Computed values

crystal; space group; case; method; remark; top optical phonon [cm⁻¹]; experiment
ordered AlP0.4As0.2Sb0.4; R3m; -; DFT-r2SCAN; without LO-TO splitting; 442; -
ordered Cd0.5Zn0.5Se0.5Te0.5; P3m1; -; DFT-HSE06; without LO-TO splitting; 220; -
hexagonal Pd2Ge; P-62m; +1% biaxial strain in the (0001) plane; SevenNet-l3i5 (machine-learned potential); without LO-TO splitting; 206; -
B2NP; P3m1; (10-10) biaxial strain, ε = +3%; PET-OMAD-S (machine-learned potential); without LO-TO splitting; 887; -
ordered CuIn0.5Al0.5Se2; I-4; (001) biaxial strain, ε = +1.5%; DFT-r2SCAN; without LO-TO splitting; 341; -
ZnPtSn; F-43m; -; DFT (LDA); without LO-TO splitting; 169; -
hexagonal dilithium peroxide; -; (11-20) biaxial strain, ε = +1%; DFT-r2SCAN; without LO-TO splitting; 830; unstrained LiO (P63/mmc): highest zone-centre phonon 790 cm⁻¹ (powder, Raman)
AlInSbBi; Pmm2; (010) biaxial strain, ε = -0.8%; PET-OMAD-S+D3(BJ) (machine-learned potential); without LO-TO splitting; 307; -
CuSn; P6/mmm; -; DFT-PBEsol; without LO-TO splitting; 200; -
BaCa2O3; Immm; -; MACE-MPA-0 (machine-learned potential); without LO-TO splitting; 377; -
SnHg2Zn2Te5; R3m; -; DFT-r2SCAN; without LO-TO splitting; 173; -
VMoSe3Te; P3m1; in the unit cell of TaMoSe3Te; r²SCAN+D3(BJ); without LO-TO splitting; 335; -
zinc dioxide; Pa-3; (001) biaxial strain, ε = +2%; PET-OMat-S (machine-learned potential); without LO-TO splitting; 838; -
Ba3Sc2ZrO9; P-3m1; (11-20) biaxial strain, ε = +4.5%; DFT-PBEsol; without LO-TO splitting; 665; -
4H-metallic silver; -; (0001) biaxial strain, ε = +2%; DFT-PBEsol; without LO-TO splitting; 180; -
Zn7Se5Te2; R3m; -; Stillinger-Weber (force field); without LO-TO splitting; 326; -
AgAuSn2; P4/mmm; -; PET-OMat-S (machine-learned potential); without LO-TO splitting; 93; -
Ca6SnO8; Fm-3m; under 4.5 GPa; DFT-PBEsol; without LO-TO splitting; 533; -
Ti4PtPd; P4/mmm; -; PET-OMat-S (machine-learned potential); without LO-TO splitting; 311; -
BaSr3H4As4; Imm2; -; DFT-PBEsol; without LO-TO splitting; 2239; -
Sr3Sc4O9; R3; -; DFT-r2SCAN; without LO-TO splitting; 732; -
potassium hexafluoroosmate(V); R-3; -; DFT-HSE06; without LO-TO splitting; 697; -
RbCdIrBr4Cl2; C2; (100) biaxial strain, ε = +3.6%; DFT-PBEsol; without LO-TO splitting; 318; -
BaAuO2; P63/mmc; +1.12% shear strain between [0001] and [11-20]; DFT-PBEsol; without LO-TO splitting; 692; -